Computed values

[PET-OMat-S (machine-learned potential)] triclinic CaScMg₄Cu₄ (P-1, #2): volume = 20.1 Å³/atom
[PET-OMat-S (machine-learned potential)] tetragonal Fe₈Ag (I4/mmm, #139), -3.6% biaxial strain in the (001) plane: volume = 12.1 Å³/atom
[r2SCAN] rhombohedral LiOsCl₆ (R-3m, #166), at 1 GPa: volume = 27.7 Å³/atom
[PET-MAD-S 1.6 (machine-learned potential)] monoclinic KLiZn₃O₄ (Cm, #8), +1% biaxial strain in the (001) plane: volume = 12.3 Å³/atom
[r2SCAN] tetragonal Y₂Co₄Si₃P (P4mm, #99), +1% uniaxial strain along [110]: volume = 14.3 Å³/atom
[PBEsol] orthorhombic Mn₄GaZn (Cmmm, #65): volume = 11.3 Å³/atom
[rev-vdW-DF2] trigonal W₂VSnSe₈ (P3m1, #156): volume = 21.9 Å³/atom
[r2SCAN+D3(BJ)] monoclinic C₁₈Br₂F₁₀N₂S₂ (P2₁/c, #14), at 4 GPa: volume = 11.8 Å³/atom [observed: C18Br2F10N2S2 (P21/c) at ambient pressure: volume 14.10 Å³/atom (110 K, diffraction)]
[r2SCAN+rVV10] tetragonal Lu₂FeGaC (P4/mmm, #123): volume = 16.4 Å³/atom
[r2SCAN] hcp Fe (P63/mmc), spins up-up-down (remark: doubtful): volume = 11.6 Å³/atom [observed: Fe (Im-3m): volume 11.78 Å³/atom (diffraction)]
[PBEsol] monoclinic La₂Zn₂Cu (C2/m, #12): volume = 22.2 Å³/atom
[PET-OMat-S (machine-learned potential)] trigonal HgZnSSe (P3m1, #156): volume = 25.3 Å³/atom